compound  symmetry  system  functional  remark  result  lab value
HfSbCl  P3m1, No. 156  nanosheet, 1 layer  PET-MAD-S 1.6 (machine-learned potential)  doubtful: it includes the strain energy of another functional's geometry  formation energy per atom -0.9 eV atom⁻¹  -
Ta₂Cr₃NbC₆  Pmmm, No. 47  -  PET-OMat-S (machine-learned potential)  -  cell volume per atom 10 Å³/atom  -
ordered Hg₀.₈Zn₀.₂S  R3m, No. 160  (11-20) face, 4.2 Å film  LDA  doubtful: it includes the strain energy of another functional's geometry  surface energy σ 0.3 J m-2  -
B1 yttrium monobismuthide  -  -  MACE-MPA-0 (machine-learned potential)  -  cell volume per atom 32 Å³/atom  -
9R-zinc(II) sulfide  -  (11-20) face, 5.6 Å film  LDA  -  E_vac − E_CBM 3.7 eV  ZnS (cubic, F-43m): electron affinity 3.9 eV (298 K)
HfTiSiGe  Pmmm  -  PET-OMat-S (machine-learned potential)  -  cell volume per atom 17 Å³/atom  -
TiPtSe₃Te  Pm, No. 6  -  r2SCAN+D3(BJ)  -  cell parameter a 6.031 Å; length of lattice vector b 3.681 Å; lattice parameter c 6.136 Å; density 7.404 g/cm³; average nearest-neighbor distance 2.506 Å; conventional unit-cell parameter β 90.57 deg  -
NaBaPbReO₆  F-43m, No. 216  -  MACE-MPA-0 (machine-learned potential)  -  formation energy per atom -2.0 eV atom⁻¹  -
K₃Ta₂NbO₉  P4/mmm, No. 123  -  r2SCAN  -  calculated largest energy gap near the Fermi level 2.006 eV; calculated occupied-unoccupied gap 2.006 eV  -
4H-carborundum  -  (10-10) face, 8.0 Å film, hydrogen-capped  PBEsol  -  E_vac − E_CBM 2.4 eV  -
MoWS2Te2  P3m1  Br substituting for S (site 3 of 4), 8.33% Br  PBE+D3(BJ)  doubtful  total magnetic moment per cell 0.327 μB; largest atomic spin magnetic moment 0.081 μB  -
gallium(III) antimonide-I  -  (110) face, 4.4 Å film  PBE  -  ionization energy 4.8 eV  ionisation energy 4.91 eV ((110) face)
NiIr  P4/mmm, No. 123  -  PBE  -  bulk modulus 274 GPa  -
W2HfMoS4Se4  Pm  -  PBE+D3(BJ)  -  cell volume per atom 19 Å³/atom  -
vacancy-ordered double perovskite rubidium hexabromostannate(IV)  -  (111) face, 6.1 Å film  r2SCAN  -  E_vac − E_CBM 4.5 eV  -
face-centered cubic elemental silver  -  (111) face, 9.4 Å film  SCC-DFTB (tight binding)  -  D(E) averaged from about 0.2 eV below to about 0.2 eV above E_F 0.358 states/eV per atom  -